Compound; Space group; Case; Method; Remark; Result; experimental value
ThMn12-type ZrFe12; I4/mmm; -; r²SCAN + SOC; -; "Zr orbital moment for magnetization along the c axis -0.019 Bohr magnetons; Zr orbital magnetic moment (spin quantization axis along a) -0.023 Bohr magnetons"; -
tetragonal ThOs2Si2; I4/mmm; Os-189 Moessbauer spectrometry; DFT (r2SCAN); -; "Os Mössbauer isomer shift with respect to the ¹⁸⁹Ir source 0.08 mm/s; electric quadrupole interaction parameter eQV_zz for osmium 7.29 mm/s; main component V_zz of the EFG tensor at Os 10.2 ×10²¹ V/m²; Os-site field-gradient asymmetry parameter 0.00"; -
amorphous In16Te84; -; -; DFT (r2SCAN); -; static k value 34.102; -
rhombohedral Ba6In5N; R-3c; -; DFT (r2SCAN); -; volume per atom 37 Å³ per atom; volume 35.98 Å³/atom (293 K, diffraction)
hexagonal Fe3GaSn2; P6/mmm; -; r²SCAN + SOC; -; "Fe orbital moment for magnetization along the c axis 0.066 Bohr magnetons; Ga orbital moment for magnetization along the c axis -0.001 Bohr magnetons; Fe orbital magnetic moment (spin quantization axis along a) 0.070 Bohr magnetons; Ga orbital magnetic moment (spin quantization axis along a) -0.003 Bohr magnetons"; -
Y3Al2Ge2; Immm; -; DFT (r2SCAN); -; "ω_p 2.46 eV; rms electron group velocity at E_F 3.64 ×10⁵ m/s; product of electrical resistivity ρ and carrier mean free path λ 35.0 ×10⁻¹⁶ Ω m²; ħω_p,min 1.25 eV; maximum plasma frequency 3.56 eV; ρλ along the most favorable axis 17.9 ×10⁻¹⁶ Ω m²"; -
orthorhombic OsSb2; Pnnm; -; revTPSS; -; "lattice parameter a 5.963 Å; cell length b 6.695 Å; c lattice constant 3.186 Å"; a = 5.912, c = 3.196 Å (on the paper's own axes)
monoclinic Ba2BiSbO6; -; v_{O}, on the 4i (0.27, 0, 0.21) site; DD-RSH-CAM; further charges may be stable; "(0/2-) charge transition level above the VBM 2.90 eV; (0/2-) charge transition level below the CBM 0.58 eV"; -
hexagonal Ti5CuGa3; P6_3/mcm; -; DFT (r2SCAN); -; "critical temperature for antiferromagnetic order 109 K; mean-field ordering temperature 171 K; spin-wave bandwidth 152 meV"; -
hexagonal LaPO4; P6_222; -; DFT (r2SCAN); -; "root-mean-square displacement of La along one axis at 298 K 0.077 Å; root-mean-square displacement of P along one axis at 298 K 0.079 Å; root-mean-square displacement of O along one axis at 298 K 0.104 Å"; -
triclinic Li3Co2Fe2O8; P-1; -; r²SCAN+U; -; "E_above_hull 65 meV/atom; calculated density 4.59 g/cc"; -
trigonal La6Co2Ir; P-31m; Ir-193 Moessbauer spectrometry; r²SCAN+rVV10; -; "δ(Ir) relative to metallic Ir 3.94 mm/s; ΔE_Q(Ir) -0.71 mm/s; main component V_zz of the EFG tensor at Ir -4.63 ×10²¹ V/m²; Ir-site field-gradient asymmetry parameter 0.00"; -
Ba3Sr3Sb4As2; P-62m; -; r²SCAN+rVV10 shifted to the HSE06 gap; -; direct absorption coefficient at 589 nm 38 per μm; -
Cs2Au2SeS; Amm2; -; r²SCAN+rVV10; -; "main component V_zz of the EFG tensor at Au -52.9 ×10²¹ V/m²; Au-site field-gradient asymmetry parameter 0.12; Au quadrupolar coupling constant C_Q (absolute value) 700 MHz; highest ν_NQR(Au) 351 MHz"; -
Y3NiIr2Al3; P-62m; 193Ir Mössbauer spectrum; DFT (r2SCAN); -; "ΔE_Q(Ir) 4.16 mm/s; main component V_zz of the EFG tensor at Ir 27.0 ×10²¹ V/m²; Ir-site field-gradient asymmetry parameter 0.00"; -
monoclinic Sn4TeS3; Pm; -; HSE06 + SOC; -; undoped electrical conductivity normalised by relaxation time τ (third principal axis, 300 K) 2.1e-06 ×10¹⁸ per Ω m s; -
orthorhombic TlCr2OsO8; Cmmm; -; r²SCAN+U; -; "main component V_zz of the EFG tensor at Os 23.6 ×10²¹ V/m²; Os-site field-gradient asymmetry parameter 0.26; Os quadrupolar coupling constant C_Q (absolute value) 491 MHz; highest ν_NQR(Os) 248 MHz"; -
orthorhombic TiP2; Pnma; -; r²SCAN + SOC; The undoped crystal's own electrons and holes change the coefficient by 10 μV/K or more up to 10²¹ per cm³ at 300 K, up to 10²¹ at 600 K and up to 10²¹ at 900 K, and the second set's often at heavier doping and lower temperature too. Those values, of which some even have their sign reversed, hang on the overlap, and on giving electrons and holes the same relaxation time. r2SCAN can close a real gap; undoped Seebeck coefficient at 900 K in the density-of-states scattering model 16 uV/K; -
K2AcIrO6; C2/m; -; DFT (r2SCAN); -; density of states at the Fermi energy including spin-orbit interaction 0.41 per eV per atom; -
tetragonal Ca2Rh3IrSn4; P-4m2; -; DFT (r2SCAN); -; "Ir quadrupolar coupling constant C_Q (absolute value) 173 MHz; highest ν_NQR(Ir) 86.6 MHz"; -
y-Y2Si2O7; -; vanadium on the Y site; r²SCAN with HSE06 band edges; further charges may be stable; "(2+/+) charge transition level above the VBM 1.42 eV; (2+/+) charge transition level below the CBM 5.65 eV; (+/0) charge transition level above the VBM 2.51 eV; (+/0) charge transition level below the CBM 4.56 eV; (0/-) charge transition level above the VBM 4.31 eV; (0/-) charge transition level below the CBM 2.77 eV"; -
monoclinic La6Rh2Ir; P2_1/c; Ir-193 Moessbauer spectrometry; DFT (r2SCAN); -; "ΔE_Q(Ir) -1.69 mm/s; main component V_zz of the EFG tensor at Ir -9.57 ×10²¹ V/m²; Ir-site field-gradient asymmetry parameter 0.96"; -
monoclinic Ba4AuBiI2; P2/m; -; r²SCAN+rVV10; -; formation energy -1.3 eV atom⁻¹; -
coesite (SiO2); C2/c; C_{O}, 8f lattice site located at 0.23, 0.35, 0.67; r²SCAN with HSE06 band edges; further charges may be stable; (2+/+) charge transition level above the VBM 0.73 eV; -
tetragonal La5AuGe2; I4/mcm; Au-197 Moessbauer spectrometry; DFT (r2SCAN); -; "ΔE_Q(Au) 3.57 mm/s; main component V_zz of the EFG tensor at Au 33.7 ×10²¹ V/m²; Au-site field-gradient asymmetry parameter 0.00"; -
hexagonal Hf3CuAu2Al3; P-62m; -; DFT (r2SCAN); -; "Cu quadrupolar coupling constant C_Q (absolute value) 1.17 MHz; highest ν_NQR(Cu) 0.586 MHz; main component V_zz of the EFG tensor at Au -23.6 ×10²¹ V/m²; Au-site field-gradient asymmetry parameter 0.00; Au quadrupolar coupling constant C_Q (absolute value) 312 MHz; highest ν_NQR(Au) 156 MHz"; -
TaN(11-20) (P-62m) on a Sb(0001) substrate; -; -; r²SCAN+rVV10; -; contact potential V_c 0.99 eV; -
orthorhombic SrCeO3; -; holes; r²SCAN + SOC; -; highest power factor normalised by the relaxation time at 900 K 35 ×10¹⁰ W/(m K² s); -
P4/mmm TiAlN2(001) [rock salt (100)] on Pm-3m Sr3BiN(110); -; -; r²SCAN+rVV10 with HSE06 band edges; this method failed a lab check: a barrier's change between two metals on one substrate; Schottky barrier height for holes 0.13 eV; -
cubic Ag2Mg2F7; Fd-3m; -; DFT (r2SCAN); -; "D_sw 434 meV Å²; A_ex 1.3 pJ/m"; -
junction between InAlN (In content 18.75%) and AlGaN (Al content 50%), coherently strained to (0001)-oriented GaN; -; -; HSE06 + SOC; the electron barrier from the first layer into the second missed its lab check; calculated bandgap of In0.1875Al0.8125N 3.908 eV; -
monoclinic K3Lu(PO4)2; P2_1/m; at a temperature of 300 K; DFT (r2SCAN); -; ω at 50% κ_ph accumulation 47 cm^-1; -